DFT results

1. Mo2W2Se3Te5 (P3m1), +1% uniaxial strain along [0001]: rev-vdW-DF2 volume 24 Å³ per atom
2. Y3TlP4 (Pm-3m): DFT (PBEsol) volume 22 Å³ per atom
3. layered perovskite Sr2RuO4 (I4/mmm), +1% biaxial strain in the (100) plane: DFT (PBE) volume 14 Å³ per atom; vs experimental value: unstrained Sr2RuO4 (I4/mmm): volume = 13.56 Å³/atom (diffraction)
4. LiLaSb2 (P4/nmm), -1.5% biaxial strain in the (001) plane: PET-MAD-S 1.6 (machine-learned potential) volume 26 Å³ per atom